Simulation summary

PtCu5Ti4 (P3m1) was studied in GGA-PBEsol, where its formation energy equals 0.0 eV/atom. Ag2WBr6 (R-3) was studied in SCAN+rVV10 (remark: doubtful: it includes the strain energy of another functional's geometry), where its formation energy equals -0.5 eV/atom. Within LAK, lithium arsenate (Li3AsO4) (P-43n, no. 218) (+1.5% (001) biaxial strain) is found to have a median energy of the optical transitions of 11.32 eV. Within DFT-LDA, lithium aluminum selenide (LiAlSe2) (I-42d, no. 122) (-2.4% axial strain along [100] at fixed cross-section) is found to have a hole mass (harmonic mean over directions) of 0.519 m_e, an energy relative to the unstrained cell of 2.502 meV/atom and a uniaxial stress, positive in tension of -1.453 GPa. Within HSE06 hybrid DFT, Cd3CaO4 (Cmmm) (-0.5% biaxial strain in the (001) plane) is found to have a volume of 13 Å³/atom. Within r2SCAN+rVV10, C12H4I4Se2S4 (P-1) is found to have a lattice constant a of 7.390 Å, a lattice constant b of 8.354 Å, a lattice constant c of 8.868 Å, a density of 3.432 g/cm³ and a mean distance to the nearest neighbour of 1.495 Å. Within r2SCANh, TlOsBr6 (R-3m, no. 166) (+1.5% strain applied along the [11-20] axis) is found to have a largest spin moment on one atom of 2.100 μB. Within SCAN+rVV10, MnCr4AgSe8 (F-43m, no. 216) (remark: doubtful: it includes the strain energy of another functional's geometry) is found to have a formation energy of -0.7 eV/atom. Fe5Pt4 (I4/mmm) (spins alternating (001) planes) was studied in r2SCAN meta-GGA (remark: doubtful: it includes the strain energy of another functional's geometry), where its energy relative to the ferromagnetic start equals 265.3 meV per Fe atom. Within SOGGA11, ordered In0.75Ga0.25As0.75Sb0.25 (Amm2, no. 38) is found to have a bulk modulus of 54 GPa. Within HSE06 hybrid DFT, SnAg2MgS4 (P-42m, no. 111) is found to have a calculated smallest direct gap of 1.628 eV and a hole mass (harmonic mean over directions) of 0.517 m_e. ordered InTe0.25Se0.25S0.5 (P1, no. 1) was studied in HSE06+D3, where its calculated band gap equals 1.5 eV. ordered In0.4Al0.6As0.8Sb0.2 (Imm2, no. 44) was studied in LAK, where its electron effective mass equals 0.09 m_e. As measured, LaB6 (Pm-3m) has a Debye temperature of 404 K (298 K, from elastic constants, derived from measured elastic constants), a C11 of 453.3 GPa (single crystal, 300 K, sound velocity), a C12 of 18.2 GPa (single crystal, 300 K, sound velocity) and a C44 of 84 GPa (single crystal, 200 K, ultrasonic). lanthanum hexaboride (LaB6) (Pm-3m, no. 221) was studied in GGA-PBEsol, where its elastic Debye temperature equals 807.1 K, its elastic constant C11 equals 487.8 GPa, its elastic constant C12 equals 26.55 GPa, its elastic constant C13 equals 27.38 GPa, its elastic constant C33 equals 488.5 GPa and its elastic constant C44 equals 92.99 GPa. ordered Sn0.25Ge0.125Si0.625 (Ima2, no. 46) was studied in r2SCAN meta-GGA (remark: doubtful: the gap is so narrow that the bands may be inverted), where its electron effective mass equals 0.19 m_e. MnTe2 (Cmce) (+0.8% biaxial strain in the (001) plane) was studied in PBEsol+DMFT, where its largest lasting moment of a d shell in the paramagnet equals 3.081 μB and its largest instantaneous moment of a d shell equals 3.317 μB. Experimentally, YN (Fm-3m) has a volume of 14.65 Å³/atom (diffraction). rock-salt yttrium nitride was studied in r2SCAN meta-GGA, where its volume equals 15 Å³/atom. Within rVV10, Bi2AlSe4 (R-3m, no. 166) is found to have a formation energy of -0.4 eV/atom. Within rVV10, C12H4N4S3 (Pna2_1, no. 33) (pressure: 1.5 GPa) (remark: without LO-TO splitting) is found to have a highest zone-center phonon of 3154 cm-1. GaAuNa2F6 (C2/m, no. 12) (+1% (100) biaxial strain) was studied in GGA-PBEsol, where its electron effective mass equals 0.83 m_e. Within HSE06 hybrid DFT, ZrCoO3 (R-3, no. 148) is found to have a formation energy of -2.7 eV/atom. Experiment gives NiFe (alloy, Fm-3m) an ordered moment of 2.6 μB (for Fe, neutron diffuse scattering). Within PBEsol+SOC, L10 NiFe (P4/mmm, no. 123) is found to have a density of states within about 0.2 eV of the Fermi level of 0.645 states/eV per atom, a largest spin moment on one atom of 2.557 μB and a largest orbital moment on one atom, in size of 0.052 μB. Al4Pd5Mg (P4/mmm, no. 123) (-2% (100) biaxial strain) was studied in PET-OMAD-S (machine-learned potential), where its volume equals 14 Å³/atom. Within r2SCAN meta-GGA, Cu2NiTaTi (P4/nmm, no. 129) (remark: doubtful) is found to have a density of states within about 0.2 eV of the Fermi level of 0.434 states/eV per atom. AgFe2S4 (Fd-3m, no. 227) was studied in HSE12s (remark: not the ground state), where its largest spin moment on one atom equals 3.189 μB. Pd2Ti (I4/mmm, no. 139) (-3% strain applied along the [100] axis) was studied in HSE06 hybrid DFT, where its calculated band gap equals 0.0 eV. Within GGA-PBEsol, ordered Ta0.1Nb0.9 (P4/mmm, no. 123) (+1% (001) biaxial strain) (remark: doubtful: the k-mesh, or the interpolation on it, may be too coarse) is found to have a density of states within about 0.2 eV of the Fermi level of 1.561 states/eV per atom. Within r2SCAN meta-GGA, CoAg4 (Ibam, no. 72) is found to have a magnetic moment of 0.4 μB/atom. Within GGA-PBEsol, ilmenite CdSnO3 (R-3) (+2% uniaxial strain along [11-20]) is found to have an energy relative to the unstrained cell of 2.708 meV/atom and a uniaxial stress, positive in tension of 3.398 GPa. In4PbBaO8 (Pm, no. 6) was studied in vdW-DF3-opt2, where its electron effective mass equals 0.54 m_e. In5AlP4Sb2 (P3m1) was studied in r2SCAN meta-GGA, where its bulk modulus equals 59 GPa. Within r2SCAN meta-GGA, Ir3Co (Imm2) (spins parallel) (remark: doubtful) is found to have a volume of 14 Å³/atom.